Calculated properties

C<sub>5</sub>Si<sub>2</sub>TiW<sub>2</sub> (R3m, No. 160)
functional: MS1
remark: doubtful: it includes the strain energy of another functional's geometry
formation energy: 0.3 eV/atom

tantalum pentoxide (Cmmm, No. 65), +0.8% isotropic strain within the (010) plane
functional: HSE06
calculated smallest direct gap: 4.119 eV
measured: unstrained Ta2O5 (Amm2): band gap 4.0 eV (powder, diffuse reflectance)